{"compound": "Ca(SCN)2", "space_group": "C2/m", "method": "r2SCAN+rVV10", "volume [Å^3/atom]": 18, "experiment": "Ca(SCN)2 (C2/c): volume = 17.37 Å³/atom (diffraction)"}
{"compound": "monoclinic CsSb₂F₇", "space_group": "C2", "method": "r2SCAN", "crystal density [g cm⁻³]": 4.51, "energy relative to competing phases [meV per atom]": 9, "atomization energy per atom [eV per atom]": 3.84}
{"compound": "rhombohedral thallium antimony ditelluride", "space_group": "R3̄m", "method": "r2SCAN", "magnetization M [μB per atom]": 0.0}
{"compound": "monoclinic zinc molybdenum oxide", "space_group": "P2/c", "method": "r2SCAN+rVV10", "enthalpy of formation [eV per atom]": -2.0, "experiment": "ZnMoO4 (P-1): formation enthalpy = -1139.7 kJ/mol"}